AgNi<sub>3</sub>In (C2/m) | TM | density of electronic states g(E) within roughly 0.4 eV on either side of the Fermi level: 0.963 states/eV per atom | spin polarization near the Fermi level: -17.79 % | largest on-site spin moment: 0.316 μ_B
La<sub>2</sub>CuCoGe<sub>4</sub> (Pm) | DFT-r2SCAN | density of electronic states g(E) within roughly 0.4 eV on either side of the Fermi level: 0.430 states/eV per atom
HfNi<sub>2</sub>Si<sub>2</sub> (P4/nmm), Ti<sub>Hf</sub>, 1 in 8 | DFT-PBEsol | density of electronic states g(E) within roughly 0.4 eV on either side of the Fermi level: 0.470 states/eV per atom
1T-ZrTe2 (P-3m1), Re substituting for Zr, 1 in 9 | DFT (LDA) (remark: doubtful: the smearing may have much effect on the result) | density of electronic states g(E) within roughly 0.4 eV on either side of the Fermi level: 0.455 states/eV per atom | total spin magnetic moment of the cell: 0.001 μ_B | largest on-site spin moment: 0.000 μ_B
Fe<sub>3</sub>O<sub>4</sub> (Amm2), Re<sub>Fe</sub> (site 1 of 2), 1 in 18 | DFT-PBEsol (remark: doubtful: it relaxed to a cell whose proportions differ from the given one's by over 8%) | density of electronic states g(E) within roughly 0.4 eV on either side of the Fermi level: 0.621 states/eV per atom | spin polarization near the Fermi level: -15.00 % | total spin magnetic moment of the cell: 3.125 μ_B | largest on-site spin moment: 3.447 μ_B
SrCa<sub>2</sub>Pt<sub>9</sub> (C2/m), Hf<sub>Ca</sub>, 1 in 6 | HSEsol | density of electronic states g(E) within roughly 0.4 eV on either side of the Fermi level: 0.458 states/eV per atom
MoCo<sub>8</sub> (I4/mmm), Mo<sub>Co</sub> (q = 0) (next to 10 Co and 2 Mo), 27-atom cell | DFT-r2SCAN | density of electronic states g(E) within roughly 0.4 eV on either side of the Fermi level: 0.954 states/eV per atom | spin polarization near the Fermi level: -33.76 % | total spin magnetic moment of the cell: 38.88 μ_B | largest on-site spin moment: 1.864 μ_B
Ni6Zn2C (Fm-3m), Al substituting for Zn, 1 in 8 | HISS | density of electronic states g(E) within roughly 0.4 eV on either side of the Fermi level: 0.219 states/eV per atom
FeSi<sub>2</sub> (P4/mmm), Sc<sub>Fe</sub>, 12.5% Sc | PBEsol+SOC | density of electronic states g(E) within roughly 0.4 eV on either side of the Fermi level: 0.492 states/eV per atom | total spin magnetic moment of the cell: 2.184 μ_B | largest on-site spin moment: 0.364 μ_B | largest single-atom μ<sub>orb</sub> (magnitude): 0.004 μ_B
Ru<sub>2</sub>CoNi<sub>3</sub>Al<sub>6</sub> (P3m1) | HSE03 | density of electronic states g(E) within roughly 0.4 eV on either side of the Fermi level: 0.386 states/eV per atom
Ca<sub>3</sub>Ag<sub>2</sub>Ge<sub>4</sub> (C2/m), Sb<sub>Ge</sub> (3-fold site), 1 in 12 | DFT-HSE06 | density of electronic states g(E) within roughly 0.4 eV on either side of the Fermi level: 0.267 states/eV per atom
Hf<sub>4</sub>SSe<sub>4</sub>Te<sub>3</sub> (P1), Va<sub>Se</sub> (q = 0) (site 2 of 4), 24-atom cell | MGGAC | density of electronic states g(E) within roughly 0.4 eV on either side of the Fermi level: 0.272 states/eV per atom
Bi-I, Sn<sub>Bi</sub>, 1 in 32 | HSEsol (remark: doubtful) | density of electronic states g(E) within roughly 0.4 eV on either side of the Fermi level: 0.194 states/eV per atom
Ti<sub>4</sub>MnSe<sub>8</sub> (R-3m) | mBEEF (remark: doubtful) | density of electronic states g(E) within roughly 0.4 eV on either side of the Fermi level: 0.445 states/eV per atom | spin polarization near the Fermi level: 61.11 %
CaMg2Au2 (P4/mmm) | DFT-r2SCAN | density of electronic states g(E) within roughly 0.4 eV on either side of the Fermi level: 0.433 states/eV per atom
SrCa<sub>2</sub>LaIr (P2/m), Fe<sub>Ir</sub>, 1 in 6 | vdW-DF-cx | density of electronic states g(E) within roughly 0.4 eV on either side of the Fermi level: 0.798 states/eV per atom | spin polarization near the Fermi level: -12.01 % | largest on-site spin moment: 2.243 μ_B
A15 Mo3Si (Pm-3n), W substituting for Mo, 1 in 24 | r2SCAN+SOC | density of electronic states g(E) within roughly 0.4 eV on either side of the Fermi level: 0.461 states/eV per atom
CsCl-type MnPd | DFT-HSE06 | density of electronic states g(E) within roughly 0.4 eV on either side of the Fermi level: 0.373 states/eV per atom | largest on-site spin moment: 4.527 μ_B; vs expt.: MnPd (CuAuI type, P4/mmm): ordered moment 4.4 μB (for Mn, 298 K, neutron diffraction)
SrHfPd<sub>2</sub> (P4/mmm), Va<sub>Pd</sub> (q = 0), 32-atom cell | DFT-PBEsol | density of electronic states g(E) within roughly 0.4 eV on either side of the Fermi level: 0.617 states/eV per atom
CoNi (P-6m2) | DFT-r2SCAN | density of electronic states g(E) within roughly 0.4 eV on either side of the Fermi level: 0.917 states/eV per atom | spin polarization near the Fermi level: -70.65 % | largest on-site spin moment: 1.944 μ_B; vs expt.: CoNi (alloy, Fm-3m): ordered moment 1.8 μB (for Co, neutron diffuse scattering)
Ta<sub>12</sub>MoW<sub>5</sub> (P-1), far pair | HSE03 | density of electronic states g(E) within roughly 0.4 eV on either side of the Fermi level: 0.846 states/eV per atom
MoVS2Se2 (P-6m2) | vdW-DF2 | density of electronic states g(E) within roughly 0.4 eV on either side of the Fermi level: 0.316 states/eV per atom | spin polarization near the Fermi level: -36.88 % | largest on-site spin moment: 0.909 μ_B
Sr5Pd2Sn (Fmmm), neutral Sr vacancy (3-fold site), 32-atom cell | DFT-r2SCAN | density of electronic states g(E) within roughly 0.4 eV on either side of the Fermi level: 0.496 states/eV per atom
SrScSb (I4/mmm), Ti<sub>Sc</sub>, 1 in 10 | GAM | density of electronic states g(E) within roughly 0.4 eV on either side of the Fermi level: 1.152 states/eV per atom | total spin magnetic moment of the cell: 0.011 μ_B | largest on-site spin moment: 0.003 μ_B